With MS-B86bl, we obtain for orthorhombic Ta3Sn (space group Cmcm) a V/N of 19 Å³ per atom. In experiments on Ta3Sn (Pm-3n), the volume is 18.36 Å³/atom (diffraction).
Calculations on trigonal ordered Cd2SnSe0.5Te2.5 (space group P3m1) with MACE-MPA-0 (machine-learned potential) yield a V/N of 29 Å³ per atom.
Calculations on orthorhombic TaNb2W3 (space group Amm2) with HSE yield a V/N of 17 Å³ per atom.
Calculations on monoclinic SrGe (space group P2_1/m) with SOGGA yield a V/N of 28 Å³ per atom. In the lab, SrGe (Cmcm) shows a volume of 28.46 Å³/atom (diffraction).
With r²SCAN, we obtain for trigonal TiNb3C2P2 (space group P3m1) a V/N of 13 Å³ per atom.
With LDA, we obtain for cubic Hf3In (space group Pm-3n) a V/N of 20 Å³ per atom.
Calculations on orthorhombic Cu2CdPbO2Te2 (space group Fmm2) (pressurized to 2 GPa) with GGA-PBEsol yield a V/N of 20 Å³ per atom.
Calculations on Zr2Si (space group I4/mcm) with LDA yield a V/N of 19 Å³ per atom. Experimentally, Zr2Si (I4/mcm) has a volume of 19.29 Å³/atom (diffraction).
With GGA-PBEsol, we obtain for rhombohedral BeCd2ZnTe4 (space group R3m) a V/N of 29 Å³ per atom.
Calculations on Ruddlesden–Popper K2SrTa2O7 (pressurized to 12 GPa) with r2SCAN+SOC yield a V/N of 13 Å³ per atom. In the lab, K2SrTa2O7 (I4/mmm) at ambient pressure shows a volume of 14.42 Å³/atom (diffraction).
Calculations on monoclinic ordered Ga0.75Al0.25Sb (space group Pm) with HISS yield a V/N of 29 Å³ per atom.
Calculations on rhombohedral ordered Si0.5Ge0.5 (space group R3) (pressurized to 2.5 GPa) with GFN1-xTB (tight binding) yield a V/N of 21 Å³ per atom.
With GGA-PBEsol, we obtain for tetragonal Mo2IrRh (space group P4/mmm) ((001) in-plane biaxial strain of +2.4%) a V/N of 15 Å³ per atom.
With r²SCAN, we obtain for orthorhombic AlBN2 (space group Pmn2_1) ((100) in-plane biaxial strain of +1%) a V/N of 8 Å³ per atom.
With HSE, we obtain for cubic Ca6SnSe2S6 (space group Fm-3m) a V/N of 25 Å³ per atom.
Calculations on AuZn4 (space group I4/mmm) with PET-MAD-S 1.6 (machine-learned potential) yield a V/N of 15 Å³ per atom.
Calculations on CaZnP (space group C2/m) with PET-MAD-S 1.6+D3(BJ) (machine-learned potential) yield a V/N of 21 Å³ per atom.
With r²SCAN, we obtain for rhombohedral CsGeCl3 a V/N of 32 Å³ per atom.
Calculations on tetragonal LaPtZnAl2 (space group I4mm) with r2SCAN+D3(BJ)-ATM yield a V/N of 20 Å³ per atom.
Calculations on MgRhZn (space group I4mm) with SCAN+rVV10 yield a V/N of 14 Å³ per atom.
Calculations on monoclinic CdZn2PBr3 (space group Pm) with HSE yield a V/N of 29 Å³ per atom.
With rigid-ion Morse (force field), we obtain for tetragonal TiSiO4 (space group I4_1/amd) (remark: doubtful: it relaxed to a cell whose proportions differ from the given one's by over 8%) a V/N of 10 Å³ per atom.
Calculations on TiNbV4 (space group F-43m) with MACE-MPA-0 (machine-learned potential) yield a V/N of 15 Å³ per atom.
Calculations on tetragonal K2CdGeSe4 (space group I-42m) with r²SCAN yield a V/N of 28 Å³ per atom.
Calculations on HgCd3S2Te2 (space group P3m1) with optB88-vdW yield a V/N of 31 Å³ per atom.
With HSE, we obtain for orthorhombic ordered Cd0.5Hg0.25Zn0.25S0.25Te0.75 (space group Amm2) a V/N of 31 Å³ per atom.
Calculations on monoclinic SbAsTeSe2 (space group Cm) with LDA yield a V/N of 26 Å³ per atom.
Calculations on hexagonal La3CuSiSe7 (space group P6_3) with vdW-DF3-opt1 yield a V/N of 25 Å³ per atom.
With GGA-PBEsol, we obtain for rhombohedral MgCN2 (space group R-3m) a V/N of 11 Å³ per atom.
Calculations on tetragonal LaHgSi (space group I4_1md) with GGA-PBEsol yield a V/N of 24 Å³ per atom.
With HSE12s, we obtain for hexagonal Hf6NiAl2 (space group P-62m) a V/N of 20 Å³ per atom.
Calculations on monoclinic MgSnSiO5 (space group Cc) with GGA-PBEsol yield a V/N of 12 Å³ per atom.